DFT results

With DFT (PBEsol), we obtain for Si2SO3 in C2 an ε(0) of 5.0.

With TASK, we obtain for MgHg3Te4 in P-43m a computed bandgap energy of 0.75 eV.

Calculations on FePt2Ni in P4/mmm ((001) biaxial strain, ε = -0.5%) with r2SCAN meta-GGA yield a strain perpendicular to the (001) plane of 0.589 %.

In the lab, unstrained SiO2 (α-tridymite) shows a density of 2.27 g/cm³ (298 K). In the lab, unstrained SiO2 (β-cristobalite, I-42d) shows a = 5.07, c = 7.17 Å. With HSE06 hybrid DFT, we obtain for β-cristobalite silica in I-42d ((001) biaxial strain, ε = +0.8%) a lattice constant a of 5.075 angstrom, a c lattice constant of 7.305 angstrom, a density of 2.121 g cm⁻³, an average nearest-neighbor distance of 1.609 angstrom, a shortest center-to-vertex distance in the Si coordination polyhedron of 1.609 angstrom and a distance from Si to its farthest first-shell neighbor of 1.609 angstrom.

With DFT-LDA, we obtain for Fr2CsAgF6 in Fm-3m (remark: doubtful: it includes the strain energy of another functional's geometry) a ΔHf of -2.23 eV per atom.

With HSE06 hybrid DFT, we obtain for WTa3 in Cmmm a lowest zone-center optical phonon frequency (negative if imaginary) of 66.59 cm⁻¹.

When MgPSe3 (R-3) is measured, the volume is 23.91 Å³/atom (diffraction). Calculations on MgPSe3 in R-3 with rVV10 yield a V/N of 24.4 A^3/atom.

As measured, ZrNBr (Pmmn) has a volume of 21.37 Å³/atom (diffraction). With rVV10, we obtain for β-zirconium nitride bromide a V/N of 19.2 A^3/atom.

Calculations on cubic perovskite calcium stannate in Pm-3m with DFT-LDA yield a lowest zone-center optical phonon frequency (negative if imaginary) of -152.4 cm⁻¹, an ε∞ (isotropic average) of 4.122, a long-wavelength index of refraction (isotropic average) of 2.030 and an optical anisotropy Δn (ne − no) of 0.000.

With HSE06 hybrid DFT, we obtain for AgIn2AsS2 in I-4m2 (under 1 GPa pressure) a computed bandgap energy of 0.83 eV.

When Nd2W2O9 (P21/c) is measured, the volume is 12.76 Å³/atom (290 K, diffraction). With MACE-MPA-0+D3(BJ) (machine-learned potential), we obtain for Nd2W2O9 in P-1 a V/N of 13.4 A^3/atom.

Calculations on AgYScAl in F-43m (in the MgYScAl lattice) with WC yield an electronic density of states near the Fermi level (within about 0.2 eV) of 0.856 states/eV per atom and an average Fermi velocity of 2.639 10⁵ m/s.